Crystal  Symmetry  Case  Theory  Remark  Result  experimental value
CdCl2-type NiCl2  -  -3% (0001) biaxial strain  vdW-DF-C09  without LO-TO splitting  highest optical phonon frequency at Γ 275 cm-1  -
CdTe  P6422, no. 181  -  PET-MAD-S 1.6 (machine-learned potential)  -  bulk modulus 43 GPa  CdTe (4-coordinated): bulk modulus = 42 GPa
ordered PbHf0.5Ti0.5O3  I4mm, no. 107  +2% biaxial strain parallel to (100), zero out-of-plane strain  DFT-r2SCAN  doubtful  electron effective mass m* 0.74 mₑ  -
vacancy-ordered double perovskite Cs2SnCl6  -  -3% (110) biaxial strain  PET-OMAD-S (machine-learned potential)  without LO-TO splitting  highest optical phonon frequency at Γ 299 cm-1  unstrained Cs2SnCl6 (vacancy-ordered double perovskite, Fm-3m): highest zone-centre phonon = 308 cm⁻¹ (powder, Raman spectroscopy)